Within optB88-vdW, trigonal WMo3Se4Te4 [P3m1] (+2.25% shear strain between [1-100] and [11-20]) (remark: doubtful: the gap is so narrow that the bands may be crossed or inverted) is found to have a calculated band gap E_g of 0.14 eV.
Within GFN1-xTB (tight binding), trigonal In2PAs [P3m1] (+2.4% biaxial strain in the (0001) plane) is found to have a lowest optical phonon frequency at Γ (imaginary shown as negative) of 24.97 cm⁻¹.
Within GLLB-SC, tetragonal Mg2ZnO3 [P4/nmm] (+3% uniaxial strain along [100], other dimensions held) is found to have a calculated E_g^dir of 4.804 eV.
Within r2SCAN meta-GGA, cubic Ba2RhNbO6 [Fm-3m] is found to have a VRH Poisson's ratio of 0.265, a longitudinal wave velocity of the polycrystalline aggregate of 6.576 km/s, an aggregate shear-wave velocity V_S of 3.718 km/s and a Θ_D (elastic) of 519.7 K.
Within PET-OMat-S (machine-learned potential), tetragonal Pt5SiP [P4/mmm] is found to have a stiffness matrix element C44 of 37.98 GPa and a VRH Poisson's ratio of 0.407.
tetragonal perovskite strontium hafnium oxide was studied in HISS, where its calculated band gap E_g equals 6.55 eV. Experiment gives SrHfO3 (cubic perovskite, Pm-3m) a band gap of 6.1 eV.
Within r2SCAN meta-GGA, monoclinic Cd2HgSeTe2 [C2] is found to have a lowest optical phonon frequency at Γ (imaginary shown as negative) of 26.03 cm⁻¹, an average lattice thermal conductivity at 300 K of 0.672 W/mK and a mean κ_lat of the monoisotopic crystal at T = 300 K of 0.674 W/mK.
tetragonal MgNi2Al [P4/mmm] was studied in DFT (PBEsol) (remark: without LO-TO splitting), where its highest phonon wavenumber at q = 0 (without LO–TO splitting) equals 362 cm⁻¹.
Within DFT (PBEsol), trigonal YInW2O8 [P-3m1] is found to have a one-third of the trace of the high-frequency dielectric tensor of 3.394, a long-wavelength index of refraction (isotropic average) of 1.842 and a double refraction (n_e − n_o) of -0.081.
orthorhombic PtSnS [Pca21] was studied in r2SCAN meta-GGA (remark: doubtful), where its one-third of the trace of the high-frequency dielectric tensor equals 16.94 and its long-wavelength index of refraction (isotropic average) equals 4.115.
orthorhombic LiTiNO [Pmmn] was studied in DFT (PBEsol) (remark: doubtful), where its electron effective mass m* equals 0.82 mₑ.
Within DFT-LDA, InAl3Ga2N6 [Cm] is found to have an atomic volume of 11.2 Å3/atom.
Within DFT (PBEsol), hexagonal RbAuI2 [P63/mmc] is found to have a stiffness matrix element C33 of 13.35 GPa, a stiffness matrix element C44 of 0.30 GPa and a VRH Poisson's ratio of 0.442.
Within DFT (PBEsol), tetragonal BSi2P [I-42d] is found to have an arithmetic mean of the Voigt and Reuss shear moduli of 96.72 GPa, a Young's modulus (Voigt–Reuss–Hill average) of 230.1 GPa, a stiffness matrix element C11 of 221.6 GPa, a stiffness matrix element C12 of 75.35 GPa and a stiffness matrix element C13 of 74.53 GPa.
Within r2SCAN meta-GGA, tetragonal MgMnCo2 [P4/mmm] (-1.5% biaxial strain in the (001) plane) is found to have a density of states within about 0.2 eV of the Fermi energy of 0.778 states/eV per atom, a mean carrier speed at the Fermi energy of 2.567 10⁵ m/s, a spin polarization near the Fermi level of -0.06 %, a maximum local spin moment of 2.547 μB, an E_strained − E_unstrained of 4.069 meV per atom and a mean in-plane stress σ_∥ (positive = tensile) of -3.583 GPa.
Within SCAN, hexagonal ZrCuSi [P-6m2] is found to have an atomic volume of 15.8 Å3/atom.
Within vdW-DF3-opt1, CaAlF6 [Fm-3m] (+1.5% uniaxial strain along [111], other dimensions held) is found to have a density of states within about 0.2 eV of the Fermi energy of 1.382 states/eV per atom, an E_strained − E_unstrained of 0.860 meV per atom and a tension-positive uniaxial stress of 1.041 GPa.
AlZn3 [R-3m] (-3% biaxial strain in the (0001) plane) was studied in r²SCAN-L (remark: doubtful: the k-mesh, or the interpolation on it, may be too coarse), where its E_strained − E_unstrained equals 2.303 meV per atom and its mean in-plane stress σ_∥ (positive = tensile) equals -0.243 GPa.
Within DFT (PBEsol), HfZrB4 [Immm] (on the lattice of HfTaB4) is found to have a density of states within about 0.2 eV of the Fermi energy of 0.101 states/eV per atom, an intraband plasma frequency ω_p (isotropic average) of 4.675 eV and a (ρλ)_avg over directions of 21.80 10⁻¹⁶ Ω m².
Within r²SCAN-L, cubic Pt4Al7Sn [P-43m] is found to have a heat of formation of -0.81 eV/atom.
Within r2SCAN meta-GGA, triclinic Hg6S2Te3Se [P1] is found to have an atomic volume of 31.1 Å3/atom.
monoclinic ScAgIn [Pm] was studied in r2SCAN meta-GGA, where its atomic volume equals 20.9 Å3/atom.
tetragonal Hf2IrAg [P4/mmm] was studied in r²SCAN+D3(BJ)+SOC, where its atomic volume equals 18.0 Å3/atom.
InSb-IV [Cmcm] was studied in MACE-MPA-0 (machine-learned potential) (remark: doubtful: it relaxed to a cell whose proportions differ from the given one's by over 8%; without LO-TO splitting), where its highest phonon wavenumber at q = 0 (without LO–TO splitting) equals 132 cm⁻¹. Measurements on InSb (zincblende, F-43m) find a highest zone-centre phonon of 179.6 cm⁻¹ (300 K, polarized micro-Raman).